First-principles data

Si3C5 (P-43m) was studied in DFT-PBE, where its theoretical largest eigenvalue gap in the neighborhood of the Fermi level equals 1.361 eV and its theoretical energy separation between the highest filled and lowest empty states equals 1.361 eV.
Within DFT (LDA), neutral interstitial In in ordered InSe₀.₅S₀.₅ (R3m, No. 160) (28-atom simulation cell) is found to have a theoretical largest eigenvalue gap in the neighborhood of the Fermi level of 0.204 eV and a theoretical energy separation between the highest filled and lowest empty states of 0.000 eV.
Within revPBE, the (100) face of NaCuSe (P4/nmm, No. 129) (10.1 Å thick layer) (remark: doubtful: it includes the strain energy of another functional's geometry) is found to have an E_surf of 0.3 J/m².
Within PET-OMAD-S (machine-learned potential), the (101̄0) face of indium nitride (12.3 Å thick layer) is found to have an E_surf of 1.3 J/m².
Within DFT-PBE, the (010) face of PbHfS₃ (Pnma, No. 62) (5.7 Å thick layer) is found to have a conduction band minimum below the vacuum level of 4.0 eV.
The (111) face of AuBi₂ (Fm3̄m, No. 225) (12.3 Å thick layer) was studied in DFT-PBE, where its density of states within about 0.2 eV of the Fermi energy equals 0.598 states/eV per atom.
Within rVV10, the (10-10) surface of hcp Y (P63/mmc) (15.6 Å film) is found to have a density of states within about 0.2 eV of the Fermi energy of 1.982 states/eV per atom.
The neutral O interstitial in Ti₅C₂N₃ (R3̄m, No. 166) (40-atom simulation cell) was studied in DFT-PBEsol, where its density of states within about 0.4 eV of the Fermi energy equals 0.321 states/eV per atom.
Ga-site Si in ordered Ga₀.₅In₁.₅O₃ (R3, No. 146) (1/4 substitution) was studied in DFT-PBEsol, where its substitution energy equals -1.3 eV.
Within HSE06@PBE, the (100) face of zirconium germanate (I4̄m2, No. 119) (7.7 Å thick layer) is found to have a conduction band minimum below the vacuum level of 3.6 eV.
Within DFT (LDA), the (001) surface of Ge2Si3 (C2/m) (10.6 Å film, hydrogen-capped) is found to have an IP of 4.6 eV.
The (100) face of ordered PtGe₀.₅Si₀.₅ (Pmn2₁, No. 31) (7.3 Å thick layer) was studied in DFT-PBEsol, where its ⟨d_NN⟩ equals 2.403 Å, its slab thickness between the outermost nuclei equals 5.833 Å and its shortest interatomic distance equals 2.340 Å.
strontium stannate (Imma, No. 74) was studied in HSEsol, where its theoretical E_gap equals 3.3 eV. As measured, SrSnO3 (Pnma) has an optical gap of 4.1 eV (roughly, an indirect gap, at an unstated temperature).
The (112̄0) face of AlGaO₃ (R3c, No. 161) (4.9 Å thick layer) was studied in PBEsol+D3(BJ), where its theoretical E_gap equals 2.0 eV. Experiment gives AlGaO3 (alloy, R-3c) a band gap of 6.45 eV (film, XPS energy-loss onset).
Within Stillinger-Weber (force field), the (100) face of Hg₂ZnTe₃ (Imm2, No. 44) (9.1 Å thick layer) is found to have an E_surf of 0.5 J/m².
Within LDA (VWN), ordered PtS₀.₅Se₁.₅ (P3m1, No. 156) is found to have a density of states within about 0.4 eV of the Fermi energy of 0.241 states/eV per atom.
Within DFT-r2SCAN, the (100) surface of VWN2 (Imm2) (8.4 Å film) is found to have an electron work function of 4.6 eV.
Te-site Sb (site 2 of 4) in 1T'-molybdenum ditelluride (12.5% Sb substitution) was studied in DFT (LDA), where its density of states within about 0.4 eV of the Fermi energy equals 0.381 states/eV per atom.
Within r2SCAN+rVV10, a neutral W-on-Mo antisite in WMo₂Si₆ (C222, No. 21) (36-atom cell, chemical potentials of the pure elements) (remark: doubtful: it includes the strain energy of another functional's geometry) is found to have a formation energy E_f of 0.6 eV.
A nanosheet of PbHgSe₂ (R3m, No. 160) (1-layer) was studied in r2SCAN+D3(BJ), where its ΔH_f equals -0.2 eV per atom.
The (110) surface of BeO (P42/mnm) (8.2 Å film) was studied in DFT-r2SCAN, where its ⟨d_NN⟩ equals 1.518 Å, its slab thickness between the outermost nuclei equals 7.379 Å and its shortest interatomic distance equals 1.425 Å.
The (010) face of ordered AlP₀.₅As₀.₂₅Sb₀.₂₅ (Cm, No. 8) (6.1 Å thick layer) was studied in r2SCAN+rVV10 (remark: doubtful: it includes the strain energy of another functional's geometry), where its E_surf equals 1.0 J/m².
YInGa₂Al₂N₆ (Cm, No. 8) was studied in DFT-PBEsol, where its ΔH_f equals -0.8 eV per atom.
Within DFT-PBEsol, the (110) face of rock-salt nickel hydride (9.1 Å thick layer) is found to have a density of states within about 0.2 eV of the Fermi energy of 0.613 states/eV per atom.
Within DFT-PBE, the (0001) face of hexagonal close-packed lanthanum (18.2 Å thick layer) is found to have a density of states within about 0.2 eV of the Fermi energy of 2.111 states/eV per atom.
The (112̄0) face of lanthanum yttrium oxide (P3̄m1, No. 164) (3.8 Å thick layer) was studied in HSE06@PBE, where its theoretical E_gap equals 4.3 eV.
Within DFT-HSE06, As substituting for Se in wurtzite ZnSe (P63mc) (under +2% of biaxial strain in the (0001) plane, 1 in 18) is found to have a theoretical largest eigenvalue gap in the neighborhood of the Fermi level of 1.880 eV, a theoretical energy separation between the highest filled and lowest empty states of 0.104 eV, a net spin magnetic moment per cell of 1 μB and a maximum site-projected spin moment of 0.162 μB. In experiments on undoped ZnSe (wurtzite, P63mc), the band gap is 2.8 eV.
Within DFT-r2SCAN, N-site C in calcium diazenide (I4/mmm, No. 139) (6.25% C substitution) is found to have a density of states within about 0.4 eV of the Fermi energy of 0.435 states/eV per atom.
The (11-20) surface of HgZnSe2 (P3m1) (4.1 Å film) was studied in DFT-PBE, where its IP equals 5.8 eV.
Within rev-vdW-DF2, a neutral Zr-on-Mo antisite in ZrMoS₄ (P6̄m2, No. 187) (24-atom simulation cell) is found to have an average outward movement of the atoms coordinating the defect site of 0.089 Å and a maximum atomic displacement in the host lattice of 0.095 Å.
Within DFT-r2SCAN, the (100) surface of C54 TiGe2 (Fddd) (3.7 Å film) is found to have a density of states within about 0.2 eV of the Fermi energy of 0.656 states/eV per atom.
Within DFT-PBE, Al substituting for Ni in NiO (Fm-3m) (25% Al) (remark: not the ground state) is found to have a density of states within about 0.4 eV of the Fermi energy of 0.429 states/eV per atom and a spin polarisation in the vicinity of the Fermi level of -69.62 %.